According to r²SCAN, Si-I has a bulk modulus of 97 GPa. Experimentally, it has a bulk modulus of 98 GPa (cubic diamond, 298 K).

At the r²SCAN level, LiRh2Al in Fm-3m, #225 shows a bulk modulus of 164 GPa.

At the r2SCAN+rVV10 level, Cu2ZnSiSe2S2 in C2, #5 shows a bulk modulus of 82 GPa.

According to r2SCAN+rVV10, Ga6SnTe10 in C2, #5 has a bulk modulus of 23 GPa. Experiment gives Ga6SnTe10 (P3121) a bulk modulus of 21.6 GPa (polycrystal, 97% dense, 298 K, ultrasonic).

At the r2SCAN+rVV10 level, MgB2C2 in Cmce, #64 shows a bulk modulus of 167 GPa.

According to r2SCAN+U, Ca2CrMoO6 in C2/m, #12 has a bulk modulus of 182 GPa.

According to r²SCAN, Y4ThN4 in I4/m, #87 has a bulk modulus of 129 GPa.

At the r²SCAN level, CsCl-type LiAg in Pm-3m shows a bulk modulus of 47 GPa.

According to r²SCAN, Pd4AlSi in Pnma, #62 has a bulk modulus of 161 GPa.

According to GGA-PBEsol, Ta5Ge3 in I4/mcm has a bulk modulus of 212 GPa.

At the r²SCAN level, MgZrGa2 in P4/mmm, #123 shows a bulk modulus of 93 GPa.

At the r2SCAN+rVV10 level, Ag8In7NbTe8Se8 in C2, #5 shows a bulk modulus of 48 GPa.

According to r²SCAN, Ba3BiO in Pm-3m, #221 has a bulk modulus of 41 GPa.

According to r²SCAN, BaBi4O9 in P2/c, #13 has a bulk modulus of 78 GPa.

At the r²SCAN level, Sr2FeAlO6 in P4/mmm, #123 shows a bulk modulus of 170 GPa.

According to r2SCAN+rVV10, ZnSnSbP in Cc, #9 has a bulk modulus of 61 GPa.

At the r²SCAN level, La4OsSi5O18 in P1, #1 shows a bulk modulus of 67 GPa.

According to r2SCAN+U, Co2P2O7 in P2_1/c, #14 has a bulk modulus of 120 GPa.

According to r²SCAN, Sc3GaO6 in Ia-3, #206 has a bulk modulus of 186 GPa.

According to r2SCAN+rVV10, CaTb2Se4 in Pnma, #62 has a bulk modulus of 59 GPa.

At the r²SCAN level, Hf3Zr2Si4 in P2_1/c, #14 shows a bulk modulus of 149 GPa.

According to r²SCAN, HoMgCu in P-62m, #189 has a bulk modulus of 66 GPa.

According to r²SCAN, ZrMoMn in Imma has a bulk modulus of 149 GPa.

At the r2SCAN+rVV10 level, Y2CI2 in P-3m1 shows a bulk modulus of 39 GPa.

According to r²SCAN, Zr2Sn in I4/mmm has a bulk modulus of 102 GPa.

At the r²SCAN level, Ce2Ru3Ir3B4 in P2/m, #10 shows a bulk modulus of 246 GPa.

At the r²SCAN level, CaMgO2 in Pnma, #62 shows a bulk modulus of 127 GPa.

According to r²SCAN, Ca2Pd4Al3 in Cmce, #64 has a bulk modulus of 100 GPa.

At the r2SCAN+rVV10 level, Pr2UN3 in C2/m, #12 shows a bulk modulus of 160 GPa.

At the r2SCAN+U+rVV10 level, CaNiSi2O6 in C2/c, #15 shows a bulk modulus of 131 GPa. Measurements on CaNiSi2O6 (C2/c) find a bulk modulus of 124 GPa (single crystal, single-crystal X-ray P-V data to 7.76 GPa).

According to r²SCAN, La2Ir7 in R-3m, #166 has a bulk modulus of 211 GPa.

At the r²SCAN level, YSc4Zr in Amm2, #38 shows a bulk modulus of 57 GPa.